Calculated properties

We ran HSE06 on B4-type AlN with 8.33% of its cation sites occupied by Y, columnar dopant ordering along the c axis (no external stress, supercell composition Al44Y4N48) (remark: not checked against measurements) and found that its lattice constant a is 3.163 Å and its unit-cell dimension along the c axis is 5.021 Å.
When Al,Y-codoped polar orthorhombic (Pca2_1) ZrO2 with Al on 6.25% and Y on 6.25% of the cation sites and compensating vacancies on 3.12% of the O sites (fully relaxed, single Zr28Al2Y2O62 SQS) is calculated with r2SCAN+rVV10 (remark: not checked against measurements; a more distorted form of the stress-free polar phase is lower), the lattice constant a is 5.276 Å, the b-axis lattice parameter is 5.072 Å and the unit-cell dimension along the c axis is 5.087 Å.
We ran LDA on an anatase TiO2 supercell of 8 formula units with 2 La and 1 W substituting for Ti (lowest in energy of the arrangements tried, cell shape and volume relaxed, space group P1, parent anatase cell axes with a ≤ b) (remark: not checked against measurements; the anatase cell is probably only metastable; the anatase cell is partly reconstructed) and found that its a is 3.762 Å, its unit cell parameter b is 3.870 Å, its length of lattice vector c is 10.744 Å, its cell volume divided by the number of formula units is 38.42 Å3 and its maximum absolute deviation of the lattice angles α, β, γ from 90° is 10.1 degrees.
We ran r2SCAN+rVV10 on perovskite SrTiO3:Y,Al (3 Y_Sr + 3 Al_Ti per 8 f.u.) (one SQS supercell relaxed to zero stress, P1 symmetry, pseudocubic a ≤ b ≤ c) (remark: not checked against measurements) and found that its a is 3.811 Å, its unit cell parameter b is 3.812 Å, its length of lattice vector c is 3.827 Å, its cell volume divided by the number of formula units is 55.60 Å3, its average M–X–M angle between connected octahedra is 161.7 degrees and its maximum absolute deviation of the lattice angles α, β, γ from 90° is 0.1 degrees.
When w-Zn0.67Mg0.33O with 2.08% Hf and 2.08% compensating vacancies on the cation sublattice (fully relaxed, single Zn30Mg16HfO48 SQS) is calculated with r2SCAN (remark: not checked against measurements), the lattice constant a is 3.272 Å and the unit-cell dimension along the c axis is 5.106 Å.
We ran PBEsol on zinc-blende-structured GaN with 2.08 compensating cation vacancies per 100 cation sites and 2.08 compensating N vacancies per 100 N sites (no external stress, supercell composition Ga47N47) and found that its lattice constant a is 4.495 Å.
When In-doped layered hexagonal AlN (33.3% of cation sites, layers held flat) (epitaxial constraint: wurtzite-phase (0001), biaxial strain -1%, single quasirandom configuration, Al32In16N48) is calculated with r2SCAN (remark: not checked against measurements), the lattice constant a is 3.215 Å and the unit-cell dimension along the c axis is 5.126 Å.
When AuGa2 (Fm-3m, cubic) is calculated with r2SCAN, the a is 6.098 Å. Measurements on it find a = 6.063 Å (fluorite).
When polar orthorhombic HfO2 (space group 29) with cation-site Dy at 6.25% and compensating O vacancies on 1.56% of the O sublattice (fully relaxed, single Hf30Dy2O63 SQS) is calculated with HSE06 (remark: not checked against measurements), the lattice constant a is 5.262 Å, the b-axis lattice parameter is 5.051 Å and the unit-cell dimension along the c axis is 5.092 Å.
When Al2O3 (R-3c, rhombohedral) (structure type: corundum) is calculated with r2SCAN, the a is 4.755 Å and the length of lattice vector c is 12.986 Å. When it is measured, a = 4.758 Å (sapphire).
We ran HSE06 on wurtzite Ga0.75Sc0.25N with Y on 8.33% of the cation sites (stress-free, one quasi-random Ga32Sc12Y4N48 cell) (remark: not checked against measurements) and found that its lattice constant a is 3.332 Å and its unit-cell dimension along the c axis is 5.212 Å.
We ran HSE06 on wurtzite AlN with Zn on 2.08% of the cation sites and O on 2.08% of the anion sites (stress-free, one quasi-random Al47ZnN47O cell) (remark: not checked against measurements) and found that its lattice constant a is 3.107 Å and its unit-cell dimension along the c axis is 4.973 Å.
We ran r2SCAN on AlLi2Rh (F-43m, cubic) and found that its a is 5.9607 Å. In the lab, it shows a = 6.011 Å (diffraction).
When 25 cation% Sc-doped layered hexagonal AlN (buckling suppressed, dopants filling complete columns parallel to c) (no external stress, supercell composition Al36Sc12N48) is calculated with PBEsol, the lattice constant a is 3.391 Å and the unit-cell dimension along the c axis is 4.275 Å.
We ran r2SCAN+rVV10 on polar orthorhombic HfO2 (space group 29) with cation-site Ca at 3.12% and compensating O vacancies on 1.56% of the O sublattice ((111) epitaxial film, -3% biaxial strain, alloy modeled by one Hf31CaO63 SQS) (remark: not checked against measurements) and found that its lattice constant a is 5.168 Å, its b-axis lattice parameter is 4.972 Å and its unit-cell dimension along the c axis is 5.017 Å.
When Na-In co-doped wurtzite ZnO with 8.33% Na and 8.33% In on the cation sites (fully relaxed, single Zn40Na4In4O48 SQS) is calculated with LDA (remark: not checked against measurements), the lattice constant a is 3.249 Å and the unit-cell dimension along the c axis is 5.181 Å.
We ran LDA on layered hexagonal (held flat) Al0.67Sc0.33N with Y on 8.33% of the cation sites (clamped to the wurtzite phase's (0001) plane at -1% biaxial strain, one quasi-random Al28Sc16Y4N48 cell) (remark: not checked against measurements) and found that its lattice constant a is 3.277 Å and its unit-cell dimension along the c axis is 4.465 Å.
When anatase TiO2 with 2 Sc for Ti and 2 Sb for Ti in 8 formula units (lowest arrangement found, stress-free, space group P2221, the ideal anatase cell's axes a ≤ b) is calculated with r2SCAN+rVV10 (remark: not checked against measurements), the a is 3.846 Å, the unit cell parameter b is 3.846 Å, the length of lattice vector c is 9.943 Å, the cell volume divided by the number of formula units is 36.76 Å3 and the maximum absolute deviation of the lattice angles α, β, γ from 90° is 0.1 degrees.
We ran r2SCAN+rVV10 on polar orthorhombic ZrO2 (space group 29) with cation-site La at 6.25% and compensating O vacancies on 1.56% of the O sublattice ((111) epitaxial film, -1% biaxial strain, alloy modeled by one Zr30La2O63 SQS) (remark: not checked against measurements) and found that its lattice constant a is 5.274 Å, its b-axis lattice parameter is 5.070 Å and its unit-cell dimension along the c axis is 5.121 Å.
When perovskite-type SrTiO3 ((001) film at +3% biaxial strain, space group Ima2, pseudocubic axes a ≤ b) is calculated with PBEsol (remark: not checked against measurements), the a is 4.010 Å, the unit cell parameter b is 4.010 Å, the length of lattice vector c is 3.805 Å, the cell volume divided by the number of formula units is 61.18 Å3 and the average M–X–M angle between connected octahedra is 166.4 degrees.
We ran LDA on an anatase TiO2 supercell of 16 formula units with 1 Ga and 1 P substituting for Ti (lowest in energy of the arrangements tried, cell shape and volume relaxed, space group P1, parent anatase cell axes with a ≤ b) (remark: not checked against measurements) and found that its a is 3.694 Å, its unit cell parameter b is 3.760 Å, its length of lattice vector c is 9.576 Å, its cell volume divided by the number of formula units is 33.26 Å3 and its maximum absolute deviation of the lattice angles α, β, γ from 90° is 0.2 degrees.
We ran LDA on (Ca, Hf) co-doped layered hexagonal GaN with 8.33% Ca and 8.33% Hf on the cation sites, layers held flat (fully relaxed, single Ga40Ca4Hf4N48 SQS) (remark: not checked against measurements) and found that its lattice constant a is 3.376 Å and its unit-cell dimension along the c axis is 4.618 Å.
When perovskite-type SrHfO3 (Pnma phase, (001) film biaxially strained by +3%, pseudocubic setting with a ≤ b) is calculated with PBEsol (remark: not checked against measurements), the a is 4.194 Å, the unit cell parameter b is 4.194 Å, the length of lattice vector c is 4.002 Å, the cell volume divided by the number of formula units is 70.38 Å3 and the average M–X–M angle between connected octahedra is 157.9 degrees.
When polar orthorhombic Hf0.5Zr0.5O2 (space group 29) with cation-site La at 6.25% and compensating O vacancies on 1.56% of the O sublattice ((001) epitaxial film, +2% biaxial strain, alloy modeled by one Hf15Zr15La2O63 SQS) is calculated with LDA (remark: not checked against measurements), the lattice constant a is 5.330 Å, the b-axis lattice parameter is 5.123 Å and the unit-cell dimension along the c axis is 4.992 Å.
We ran PBEsol on polar orthorhombic HfO2 (space group 29) with cation-site Tb at 12.5% and compensating O vacancies on 3.12% of the O sublattice (fully relaxed, single Hf28Tb4O62 SQS) (remark: not checked against measurements) and found that its lattice constant a is 5.247 Å, its b-axis lattice parameter is 5.060 Å and its unit-cell dimension along the c axis is 5.111 Å.
We ran PBEsol on polar orthorhombic (Pca21) Hf0.5Zr0.5O2 with Te on 12.5% of the cation sites (stress-free, one quasi-random Hf14Zr14Te4O64 cell) (remark: not checked against measurements) and found that its lattice constant a is 5.294 Å, its b-axis lattice parameter is 5.065 Å and its unit-cell dimension along the c axis is 5.073 Å.
When HfIrSn (P-62m, hexagonal) is calculated with r2SCAN, the a is 7.298 Å and the length of lattice vector c is 3.702 Å.
When (Mg, Zr) co-doped layered hexagonal GaN with 16.7% Mg and 16.7% Zr on the cation sites, layers held flat (fully relaxed, single Ga32Mg8Zr8N48 SQS) is calculated with r2SCAN+rVV10 (remark: not checked against measurements), the lattice constant a is 3.431 Å and the unit-cell dimension along the c axis is 4.600 Å.
When polar orthorhombic (Pca21) ZrO2 with Er on 12.5% of the cation sites and compensating vacancies on 3.12% of the O sites (stress-free, one quasi-random Zr28Er4O62 cell) is calculated with LDA (remark: not checked against measurements; a more distorted form of the stress-free polar phase is lower), the lattice constant a is 5.220 Å, the b-axis lattice parameter is 5.051 Å and the unit-cell dimension along the c axis is 5.096 Å.
When polar orthorhombic ZrO2 (space group 29) with cation-site Ga at 6.25% and compensating O vacancies on 1.56% of the O sublattice ((111) epitaxial film, -1% biaxial strain, alloy modeled by one Zr30Ga2O63 SQS) is calculated with PBEsol (remark: not checked against measurements; the polar phase is strongly distorted), the lattice constant a is 5.238 Å, the b-axis lattice parameter is 5.034 Å and the unit-cell dimension along the c axis is 5.060 Å.
We ran LDA on ZnO in the NaCl (B1) structure containing 75% magnesium on the metal sites (fully relaxed, single Mg36Zn12O48 SQS) (remark: not checked against measurements) and found that its lattice constant a is 4.175 Å.
When AlN (wurtzite), Gd content 8.33% of cation sites ((0001) epitaxial film, -3% biaxial strain, alloy modeled by one Al44Gd4N48 SQS) is calculated with r2SCAN+rVV10 (remark: not checked against measurements), the lattice constant a is 3.074 Å and the unit-cell dimension along the c axis is 5.136 Å.